Crystal & Symmetry & Method & V/N [Å3/atom] & lab value \\
\hline
tetragonal uranium tetraaluminide & No. 139 & r2SCAN meta-GGA & 19.6 & - \\
cubic LuMgCu$_4$ & No. 216 & r2SCAN meta-GGA & 14.9 & - \\
Mg$_{2}$ScLa & No. 225 & r2SCAN meta-GGA & 27.2 & - \\
triclinic TaS$_2$I$_2$ & No. 2 & HSE06+D3 & 26.7 & - \\
Zn4P6N12Te & I-43m & r2SCAN meta-GGA & 12.4 & - \\
monoclinic thorium tritelluride & No. 11 & rev-vdW-DF2 & 35.1 & - \\
tetragonal LiYTe$_2$ & No. 122 & r²SCAN+rVV10 & 36.5 & - \\
CsYZnSe3 & Cmcm & r2SCAN meta-GGA & 30.5 & volume = 29.82 Å³/atom (153 K, diffraction) \\
orthorhombic Th$_3$Ir$_3$Sn$_2$Ge & No. 38 & DFT (PBEsol) & 21.4 & - \\
orthorhombic cesium metaarsenite & No. 57 & r²SCAN+rVV10 & 21.4 & - \\
Heusler CuAuZn$_2$ & - & DFT (PBE) & 14.7 & volume = 14.26 Å³/atom (diffraction) \\
trigonal Ca$_3$MgV$_2$O$_9$ & No. 165 & r2SCAN meta-GGA & 11.0 & - \\
Li12Te5I2 & R-3m & r²SCAN+rVV10 & 24.6 & - \\
orthorhombic Ni$_5$Al$_3$Si$_7$ & No. 65 & r2SCAN meta-GGA & 13.3 & - \\
cubic carbon & No. 227 & r2SCAN meta-GGA & 5.6 & volume = 5.67 Å³/atom (323 K, diffraction) \\
orthorhombic KThPt$_2$ & No. 59 & r2SCAN meta-GGA & 26.9 & - \\